Calculated properties

HSE06@PBE gives ordered In0.75Ga0.25Se0.75S0.25 (P3m1) (biaxial ε_∥ = +0.8%, (0001) plane) a calculated band gap of 0.87 eV.

HSE predicts that a free-standing 2D crystal of TiSSe (remark: doubtful: this k-mesh is coarse for a metal) has a work function of 5.20 eV.

PET-MAD-S 1.6+D3(BJ) (machine-learned potential) gives epsilon-InSe a formation energy of -0.67 eV/atom. When InSe (phase not stated) is measured, the formation enthalpy is -28 kcal/mol (298 K).

GGA-PBE gives cubic BaZrO3 (Pm-3m) (+1% uniaxial strain along [111]) a mean electronic relative permittivity of 4.880. In experiments on unstrained BaZrO3 (Pm-3m), the electronic permittivity is 4.

LDA gives CdNSe3 (C2/m) (constrained to the ZnNSe3 lattice) a density of states within about 0.2 eV of the Fermi level of 0.296 states/eV per atom.

PW91 predicts that h-BN (P63/mmc) has a calculated smallest direct gap of 3.577 eV. Experimentally, BN (hexagonal (h-BN), P63/mmc) has a smallest direct gap of 6.4 eV (film, 300 K, photocurrent spectroscopy).

GGA-PBE predicts that trigonal LiNbO3 (biaxial ε_∥ = -0.75%, (0001) plane) has a hole mass (harmonic mean over directions) of 1.952 m_e, an energy relative to the unstrained cell of 0.939 meV/atom and a mean in-plane stress, positive in tension of -1.639 GPa.

GGA-PBE predicts that Ti3V2Si3 (P63/mcm) has a volume of 14.4 Å³/atom.

GGA-PBE predicts that LaPd2Al3 (P6/mmm) has a formation energy of -0.84 eV/atom.

GGA-PBEsol predicts that ordered Ge0.875Si0.125 (Pmm2) (biaxial ε_∥ = -1.5%, (100) plane) (remark: without LO-TO splitting) has a highest zone-center phonon frequency of 398 cm-1.

LDA predicts that CuAu-ordered In0.5Ga0.5Sb (remark: doubtful: it includes the strain energy of another functional's geometry) has an energy relative to the C222 structure of -98.92 meV/atom.

LDA predicts that KFeSe2 (C2/c) (biaxial ε_∥ = +0.75%, (001) plane) has a net magnetic moment of 0.00 μB/atom.

PBE+D3(BJ) predicts that TaMoSe4 (P-6m2) (ε_[1-100] = +2.4%, uniaxial) has a mean transverse strain of -0.441 %.

GGA-PBEsol predicts that LaTiO2S (P4/mmm) (at a pressure of 8 GPa) has a calculated band gap of 0.00 eV.

GW (G₀W₀@PBEsol) gives Ta2O5 (Cmmm) a calculated band gap of 3.53 eV. Experiment gives Ta2O5 (phase not stated) a band gap of 3.9 eV.

GGA-PBE predicts that ordered CuIn0.5Al0.5O2 (P-3m1) has a volume of 12.2 Å³/atom.

GFN1-xTB (tight binding) predicts that MoSSe (P-6m2) (biaxial ε_∥ = +1.6%, (0001) plane) (remark: doubtful: it relaxed to a cell whose proportions differ from the given one's by over 8%) has a calculated smallest direct gap of 0.436 eV.

GGA-PBE predicts that IrCo2Ag (P4/mmm) (remark: without LO-TO splitting) has a highest zone-center phonon frequency of 228 cm-1.

HSE06@PBE predicts that monoclinic AlNbO4 has a calculated band gap of 5.57 eV.

LDA predicts that ordered In0.5Sc0.5N (P-4m2) (remark: doubtful: it includes the strain energy of another functional's geometry) has a formation energy of -1.04 eV/atom.

GGA-PBEsol gives ordered Cd0.375Hg0.375Zn0.25Se (Cmm2) (biaxial ε_∥ = +2.4%, (001) plane) a lowest optical phonon at the zone centre (negative if imaginary) of 23.37 cm⁻¹.

r²SCAN gives Tl2SnCl6 (Fm-3m) a mean electron effective mass of 0.48 m_e.

r²SCAN+rVV10 gives SnGeSb2Te5 (R3m) (-1.2% biaxial strain in the (0001) plane) an energy relative to the unstrained cell of 2.329 meV/atom and a mean in-plane stress, positive in tension of -0.962 GPa.

GGA-PBEsol gives VMoN2 (P3m1) (biaxial ε_∥ = -0.5%, (0001) plane) a strain normal to the (0001) plane of 0.256 %.

r²SCAN+rVV10 predicts that TaWSSe3 (P3m1) has a density of states within about 0.2 eV of the Fermi level of 0.416 states/eV per atom.

r²SCAN predicts that Pb2NiWO6 (I4/m) has a mean electron effective mass of 0.91 m_e.

MACE-MPA-0 (machine-learned potential) gives CoPdGeSi (Pmn21) a bulk modulus of 148 GPa.

BLYP predicts that CuBiO3 (R-3c) (at 6 GPa) (remark: doubtful) has a density of states within about 0.2 eV of the Fermi level of 0.302 states/eV per atom.

SCAN gives Cd2Hg2ZnSe5 (Imm2) (remark: doubtful: the gap is so narrow that the bands may be inverted) a mean electron effective mass of 0.03 m_e.

GGA-PBE gives a sheet of Cd2AsBr (+2.4% uniaxial strain in its plane, at right angles to a shortest lattice vector) (remark: doubtful: the k-mesh, or the interpolation on it, may be too coarse) an energy relative to the unstrained cell of 1.213 meV/atom and a uniaxial stress, positive in tension of 0.568 N/m.

GGA-PBE gives a free-standing 2D crystal of Sc2SeTe2 (uniaxial strain of +3% in the sheet plane, transverse to the shortest primitive vector, no Poisson relaxation) a mean distance to the nearest neighbour of 2.802 Å, a height between the outermost atoms of 6.601 Å, a shortest distance from Se to its first shell of neighbours of 2.649 Å and a longest distance from Se to its first shell of neighbours of 2.667 Å.

PET-MAD-S 1.6 (machine-learned potential) gives Li2AgAl (Fm-3m) a volume of 15.3 Å³/atom. Experiment gives Li2AgAl (F-43m) a volume of 16.00 Å³/atom (diffraction).